Calculated properties

Calculations on monoclinic PdAu₂Ag [P2/m] with EAM (force field) yield a G_VRH of 36.37 GPa and a Young's modulus E in the Hill approximation of 101.5 GPa.

With DFT (LDA), we obtain for a neutral Se vacancy (next to 1 Bi and 2 Sb) in a sheet of BiSbSe2Te (20-atom cell, from the pure elements) an E_f of 1.3 eV.

Calculations on a sheet of MgSn3O4 with DFT-r2SCAN yield a unit-cell parameter a of 5.400 Å, an average nearest-neighbor distance of 2.069 Å, a thickness d from the bottommost to the topmost atom of 2.281 Å and an average distance between Sn and its 4 nearest neighbours of 2.223 Å.

With DFT-r2SCAN, we obtain for a neutral H interstitial in B2 NiAl [Pm-3m] (32-atom cell) a density of states within about 0.4 eV of the Fermi energy of 0.377 states/eV per atom.

As measured, W0.5Mo0.5Se2 (monolayer, P63/mmc) has an optical gap of 1.65 eV (monolayer, 12 K, photoluminescence). With HSE06+D3(BJ)-ATM, we obtain for orthorhombic ordered W₀.₅Mo₀.₅Se₂ [Pmmn] a theoretical band gap of 1.3 eV.

Calculations on orthorhombic PtNi₃Al₄ [Cmmm] with DFT-PBEsol yield a ΔHf of -0.7 eV per atom.

Calculations on the (101̄1) rhombohedral AgAl₄ surface [R3̄m] (7.5 Å thick) with DFT-PBEsol yield a workfunction of 4.3 eV.

In experiments on Y2O3 (cubic, Ia-3), the formation enthalpy is -1905 kJ/mol, or -3.949 eV/atom (thermochemical tables). Calculations on rhombohedral yttrium oxide [R3̄c] with DFT-PBEsol (remark: doubtful: it includes the strain energy of another functional's geometry) yield a ΔHf of -3.6 eV per atom.

Calculations on a free-standing 2D crystal of ordered AlSe₀.₅S₀.₅ with DFT-PBEsol (remark: doubtful) yield a conduction band minimum below the vacuum level of 4.0 eV.

With DFT-PBEsol, we obtain for a neutral silicon-site vacancy in trigonal WMoCSi [P3m1] (36 atoms per supercell, pure elements as reference) an E_f of 1.7 eV.

With DFT-PBEsol, we obtain for trigonal ZrTa₂C₃ [P3̄m1] a unit-cell parameter a of 3.186 Å and a lattice constant c of 7.824 Å.

Experimentally, SiC (F-43m) has a volume of 10.35 Å³/atom (diffraction). With DFT (LDA), we obtain for 3C-silicon carbide [F4̄3m] a volume per atom of 10 A^3/atom.